Simulation summary

## hexagonal WSiC$_2$(10-10) surface [P6$_3$mc], 5.4 Å slab
PET-MAD-S 1.6 (machine-learned potential) results
surface energy: 2.05 J/m^2

## Hg2PBr [R3m]
revPBE results
calculated VBM–CBM gap: 0.00 eV

## hexagonal BaMg$_2$(10-10) surface [P6$_3$/mmc], 16.8 Å slab
DFT (LDA) results
mean NN distance: 3.270 angstrom
geometric slab thickness excluding atomic radii: 14.91 angstrom
minimum interatomic distance: 3.026 angstrom

## monoclinic GeSiO$_4$ [P2/c], neutral v$_\text{Si}$, 24 atoms per supercell
DFT-HSE06 results
calculated maximum gap around the Fermi energy: 2.820 eV
calculated energy separation between the highest filled and lowest empty states: 0.389 eV
total spin moment per cell: 4 μ_B
maximum site-projected spin moment: 0.666 μ_B

## 3R-molybdenum disulphide [R3m], 2D slab, 3 ML
DFT (LDA) results
remark: doubtful
ionisation energy: 5.37 eV
observed: MoS2 (2H monolayer, P63/mmc): ionisation energy = 6.02 eV (monolayer, UPS)

## orthorhombic PdNiGeSi [Pmn2$_1$]
WC results
average DOS within approximately ±0.4 eV of the Fermi level: 0.298 states/eV per atom

## orthorhombic HfGe$_2$ (hafnium digermanide) [Cmcm]
CHGNet 0.3.0 (machine-learned potential) results
average volume per atom: 18.2 Å3/atom
observed: volume = 18.03 Å³/atom (diffraction)

## monoclinic AgGaSeTe(010) surface [Cc], 12.9 Å slab
PET-OMAD-S (machine-learned potential) results
surface energy: 0.27 J/m^2

## In3Al2As2Sb3 [Imm2]
DFT-PBE results
VRH shear modulus G: 24.48 GPa
isotropic Young's modulus in the Voigt–Reuss–Hill (VRH) scheme: 62.35 GPa
ν (Hill average): 0.273
calculated Vickers hardness (empirical relation): 3.697 GPa
longitudinal wave velocity of the polycrystalline aggregate: 3.999 km s⁻¹
transverse acoustic velocity v$_T$ in polycrystalline form: 2.234 km s⁻¹

## 3C-silicon carbide(110) surface, hydrogen-terminated film, 4.6 Å thick
DFT-PBE results
ionisation energy: 5.25 eV

## Sn$_2$PtSSe$_5$, 2D slab
rev-vdW-DF2 results
remark: doubtful
electron affinity χ: 4.89 eV

## cubic MnFeCoGa [F-43m], neutral Fe$_\text{Co}$, 32 atoms per supercell
DFT-PBEsol results
remark: doubtful
mean radial shift ⟨Δr⟩ of the defect's first neighbours (negative if inward): 0.012 angstrom
max. displacement of host atoms: 0.014 angstrom

## hexagonal K$_2$Be$_2$AsP(11-20) surface [P-6m2], 5.7 Å slab
DFT-PBEsol results
electron affinity χ: 2.53 eV

## Sn2GeSb6Se6Te6, sheet
DFT-PBE results
remark: doubtful
ionisation energy: 5.09 eV

## trigonal PbGe$_2$Si$_3$C$_6$ [P31m]
DFT-PBEsol results
static relative permittivity: 12.3

## monoclinic GeSiN$_2$O(010) surface [Cm], 9.0 Å slab
PBE+D3(BJ) results
ionisation energy: 6.43 eV